At the r²SCAN level, C40 vanadium disilicide (space group P6222, No. 180) (no spin) shows a shear modulus G of 163 GPa and a modulus of elasticity in tension of 379 GPa. When VSi2 (P6222) is measured, the shear modulus is 147.9 GPa (single crystal, Hill average of measured single-crystal elastic constants) and the Young's modulus is 342.6 GPa (single crystal, Hill average of measured single-crystal elastic constants).

At the PBE level, hexagonal Ce2ReIr3 intermetallic (space group P63/mmc, No. 194) shows a shear modulus G of 62.3 GPa and a modulus of elasticity in tension of 169 GPa.

At the r²SCAN level, orthorhombic calcium palladium germanide Ca2Pd2Ge (space group Fdd2, No. 43) shows a shear modulus G of 26 GPa and a modulus of elasticity in tension of 69 GPa.

According to r2SCAN+rVV10, wurtz-kesterite Ag2CdSnS4 has a shear modulus G of 13 GPa and a modulus of elasticity in tension of 35 GPa.

At the r²SCAN level, orthorhombic technetium manganese boride Tc2MnB3 (space group Cmcm, No. 63) shows a shear modulus G of 163 GPa and a modulus of elasticity in tension of 413 GPa.

At the r²SCAN level, trigonal Co2Si2O7 (space group P-31m, No. 162) shows a shear modulus G of 84 GPa and a modulus of elasticity in tension of 220 GPa.

According to PBE, ZrTa2V6 (space group P-3m1) has a shear modulus G of 20 GPa and a modulus of elasticity in tension of 58 GPa.

According to r²SCAN, WFeSi (space group Cmcm) has a shear modulus G of 155 GPa and a modulus of elasticity in tension of 390 GPa.